Computed values

| Crystal | Symmetry | System | Theory | Remark | Volume per atom [Å^3/atom] | experiment |
|---|---|---|---|---|---|---|
| ScInAl2N4 | I-4 | - | PBEsol | - | 12.5 | - |
| monoclinic RbSb<sub>2</sub> | C2/m, no. 12 | - | PBE | - | 42.2 | - |
| wurtzite cadmium telluride | P6<sub>3</sub>mc, no. 186 | - | PBE | - | 36.3 | CdTe (F-43m): volume 34.01 Å³/atom (diffraction) |
| tetragonal WTiO<sub>4</sub> | I-4m2, no. 119 | biaxial ε<sub>∥</sub> = -1.5%, (001) plane | r2SCAN | - | 10.7 | - |
| hexagonal Ru<sub>4</sub>GeSi | P-6m2, no. 187 | - | PBE | doubtful | 13.8 | - |
| rhombohedral BiSbSe<sub>2</sub>Te | R3m, no. 160 | - | PBEsol+D3(BJ) | - | 27.2 | - |
| tetragonal CuIn<sub>2</sub>PS<sub>2</sub> | I-4m2, no. 119 | at 6 GPa | PBEsol | - | 20.8 | - |
| orthorhombic AlB<sub>5</sub>As<sub>6</sub> | Amm2, no. 38 | at 2 GPa | PBE+D3(BJ) | - | 17.4 | - |
| HgZnSTe | P3m1 | - | r2SCAN | - | 27.2 | - |
| orthorhombic In<sub>2</sub>GaSb<sub>3</sub> | Imm2, no. 44 | uniaxially strained by +2.4% along [100] | PET-OMat-S (machine-learned potential) | - | 34.6 | - |
| trigonal InGa<sub>2</sub>BP<sub>4</sub> | P3m1, no. 156 | - | GFN1-xTB (tight binding) | - | 20.6 | - |
| trigonal W<sub>2</sub>MoO<sub>9</sub> | P-3m1, no. 164 | biaxial ε<sub>∥</sub> = -0.75%, (0001) plane | PBEsol | - | 13.6 | - |